Calculations on ZrIn2N2S2 (P-6m2) (at 2 GPa) with TASK (remark: doubtful: the gap is so narrow that the bands may be crossed or inverted) yield a theoretical smallest direct gap of 0.178 eV.
With DFT-PBEsol, we obtain for PbSi3Ge4 (P3m1) (ε_biax = -3% in the (0001) plane) a density of states within about 0.4 eV of the Fermi level of 0.206 states/eV per atom and a mean in-plane stress, positive in tension of -4.322 GPa.
With DFT (LDA), we obtain for MnFePdNi5 (P4/mmm) (remark: doubtful) a density of states within about 0.2 eV of the Fermi level of 0.781 states/eV per atom and a spin polarisation near the Fermi level of -29.79 %.
When unstrained AgHgAsS3 (Cc) is measured, the band gap is 1.9 eV (powder). With DFT-r2SCAN, we obtain for AgHgAsS3 (Cc) (-0.8% biaxial strain in the (010) plane) a theoretical smallest direct gap of 1.494 eV.